When cubic perovskite AlLaO$_3$ (-0.8% [111] uniaxial strain) is calculated with r²SCAN, the energy relative to the unstrained cell is 0.964 meV/atom and the uniaxial stress, positive in tension is -3.279 GPa.

We ran rSCAN on Ni$_2$MnFe$_2$ (I4mm) and found that its net magnetic moment is 1.96 μB per atom.

When TaZr (P$\bar{3}$m1) is calculated with PBE+D3(BJ)-ATM+SOC (remark: without LO-TO splitting), the highest zone-center phonon frequency is 193 cm⁻¹.

We ran GW (G0W0 from PBE) on B2 RbBr and found that its calculated band gap is 6.49 eV. In experiments on RbBr (rock salt, Fm-3m), the band gap is 7.2 eV (mostly low-temperature values).

When SnZrBa$_2$O$_6$ (Fm$\bar{3}$m) (pressure: 8 GPa) is calculated with PBEsol, the calculated band gap is 4.71 eV. In the lab, BaZr0.5Sn0.5O3 (alloy, Pm-3m) at ambient pressure shows a band gap of 4.2 eV (UV-vis diffuse reflectance at room temperature).

When a 2D form of VOCl is calculated with vdW-DF-C09, the density of states within about 0.2 eV of the Fermi level is 0.826 states/eV per atom, the spin polarisation near the Fermi level is 100 % and the largest spin moment on one atom is 1.889 μB.

We ran r²SCAN on HfWN2 (C2/m) (remark: doubtful: it includes the strain energy of another functional's geometry) and found that its formation energy is -0.96 eV per atom.

We ran PBE on CaAu2Si2 (I4/mmm) and found that its formation energy is -0.49 eV per atom.

When IrCo3GeSi3 (R3) (at 2.5 GPa) is calculated with PBE (remark: without LO-TO splitting), the highest zone-center phonon frequency is 399 cm⁻¹.

When Gd₂SeS (#166) is calculated with SevenNet-l3i5 (machine-learned potential), the volume is 23.5 Å³ per atom.

We ran MACE-MPA-0 (machine-learned potential) on L12 Pt3Fe (Pm-3m) (remark: not the ground state) and found that its shear modulus (Hill average) is 99.54 GPa, its Young's modulus (Hill average) is 263.3 GPa, its elastic constant C11 is 346.9 GPa, its elastic constant C12 is 198.1 GPa and its elastic constant C44 is 121.0 GPa.

We ran PET-OMat-S (machine-learned potential) on AlTa (P4/mmm) and found that its lowest optical phonon at the zone centre (negative if imaginary) is 214.3 cm⁻¹.